DFT results

We ran vdW-DF2 on B2 YRh and found that its volume per atom is 21.7 Å^3/atom. Experiment gives it a volume of 19.77 Å³/atom (diffraction). We ran DFT (PBEsol) on MoPt (space group Pmma) and found that its volume per atom is 14.9 Å^3/atom. When Na₂In₂GeS₆ (space group Cc) is calculated with r2SCAN+rVV10, the volume per atom is 25.0 Å^3/atom. In the lab, it shows a volume of 25.07 Å³/atom (293 K, diffraction). We ran MACE-MPA-0 (a learned potential that was trained on PBE), at its own relaxed structure and not DFT's on rock-salt UN and found that its volume per atom is 14.4 Å^3/atom. When it is measured, the volume is 14.62 Å³/atom (diffraction). When Na₂O (space group Fm3̄m) is calculated with rev-vdW-DF2, the volume per atom is 14.2 Å^3/atom. In the lab, Na2O (Fm-3m) shows a volume of 14.25 Å³/atom (diffraction). When La₂O₂(SO₄) (space group C2/c) is calculated with r2SCAN+D4, the volume per atom is 13.6 Å^3/atom. When transjordanite (Ni₂P) is calculated with PET-OMat (a learned potential that was trained on PBE), at its own relaxed structure and not DFT's, the volume per atom is 11.1 Å^3/atom. Measurements on it find a volume of 11.17 Å³/atom (diffraction). We ran rVV10 on B2 HfRu and found that its volume per atom is 17.4 Å^3/atom. In the lab, HfRu (Pm-3m) shows a volume of 16.90 Å³/atom (diffraction). When tetragonal ZrAl₃ is calculated with rVV10, the volume per atom is 17.5 Å^3/atom. Experimentally, it has a volume of 17.34 Å³/atom (diffraction). When Sc₅Pb₃ (space group P6₃/mcm) is calculated with SCAN, the volume per atom is 23.9 Å^3/atom. Experimentally, it has a volume of 23.90 Å³/atom (diffraction). We ran revTPSS on strontiofluorite (SrF₂) and found that its volume per atom is 16.4 Å^3/atom. As measured, SrF2 (Fm-3m) has a volume of 16.26 Å³/atom (diffraction). When Mo₂BC (space group Cmcm) is calculated with optB88-vdW, the volume per atom is 10.5 Å^3/atom. When GdSi (space group Pnma) is calculated with r2SCAN+rVV10, the volume per atom is 22.1 Å^3/atom. As measured, GdSi (Pnma) has a volume of 22.12 Å³/atom (diffraction). When gamma-InSe (space group R3m) is calculated with optB88-vdW, the volume per atom is 30.3 Å^3/atom. We ran rVV10 on Rb (space group Im-3m) and found that its volume per atom is 81.8 Å^3/atom. Experimentally, Rb (Im-3m) has a volume of 88.70 Å³/atom (90 K, diffraction). We ran HSE06+D3 on Cs₂Hg₆S₇ (space group P4₂nm) and found that its volume per atom is 26.6 Å^3/atom. As measured, it has a volume of 27.62 Å³/atom (215 K, diffraction). When RbAuCl₄ (space group C2/c) is calculated with DFT (PBEsol), the volume per atom is 29.2 Å^3/atom. When it is measured, the volume is 29.33 Å³/atom (diffraction). When CrB-type NiB is calculated with PET-OMATPES (a learned potential that was trained on r2SCAN), at its own relaxed structure and not DFT's, the volume per atom is 7.9 Å^3/atom. Measurements on NiB (Cmcm) find a volume of 8.02 Å³/atom (diffraction). When half-Heusler LiCdP (space group F4̄3m) is calculated with rev-vdW-DF2, the volume per atom is 18.8 Å^3/atom. When Ca3Al2Si3O12 (space group Ia-3d) is calculated with r2SCAN meta-GGA, the volume per atom is 10.4 Å^3/atom. Experimentally, it has a volume of 10.38 Å³/atom (diffraction). We ran r2SCAN meta-GGA on C15 LaRh2 (space group Fd-3m) and found that its volume per atom is 18.6 Å^3/atom. Experiment gives LaRh2 (Fd-3m) a volume of 18.63 Å³/atom (diffraction). When Pb4V2O4(Se2O5)(SeO3)4 (space group Fdd2) is calculated with HSEsol, the volume per atom is 14.9 Å^3/atom. In the lab, Pb4V2O4(Se2O5)(SeO3)4 (Fdd2) shows a volume of 15.07 Å³/atom (296 K, diffraction). We ran MS2 on WB4 (space group P63/mmc) and found that its volume per atom is 8.2 Å^3/atom. When antifluorite K2Se (space group Fm-3m) is calculated with AM05, the volume per atom is 37.9 Å^3/atom. Experimentally, it has a volume of 37.69 Å³/atom (diffraction). We ran r2SCANh on LaTi₂Al₂₀ (space group Fd3̄m) and found that its volume per atom is 17.0 Å^3/atom. Experimentally, it has a volume of 17.52 Å³/atom (298 K, diffraction). We ran r2SCAN0 on TmPO₄ (space group I4₁/amd) and found that its volume per atom is 11.3 Å^3/atom. In experiments on TmPO4 (I41/amd), the volume is 11.62 Å³/atom (diffraction). When Cs₂PdSe₈ (space group I4₁/acd) is calculated with DFT-LDA, the volume per atom is 30.1 Å^3/atom. When barium hexaferrite (BaFe₁₂O₁₉) is calculated with PBE+D3 (remark: D3 may have made this false), the volume per atom is 10.6 Å^3/atom. When BaFe12O19 (P63/mmc) is measured, the volume is 10.75 Å³/atom (diffraction). We ran PET-OMATPES (a learned potential that was trained on r2SCAN), at its own relaxed structure and not DFT's on Ni₂B (space group I4/mcm) and found that its volume per atom is 8.5 Å^3/atom. Experimentally, Ni2B (I4/mcm) has a volume of 8.82 Å³/atom (diffraction). We ran PBE0 on half-Heusler HfPdSn and found that its volume per atom is 21.0 Å^3/atom. In the lab, it shows a volume of 20.83 Å³/atom (diffraction). When α-ZnMoO₄ is calculated with r2SCAN+D3 (remark: D3 may have made this false), the volume per atom is 14.2 Å^3/atom. In the lab, it shows a volume of 14.27 Å³/atom (diffraction). We ran MACE-MPA-0 (a learned potential that was trained on PBE), at its own relaxed structure and not DFT's on L12 TaRh3 (space group Pm-3m) and found that its volume per atom is 14.9 Å^3/atom. As measured, it has a volume of 14.38 Å³/atom (diffraction).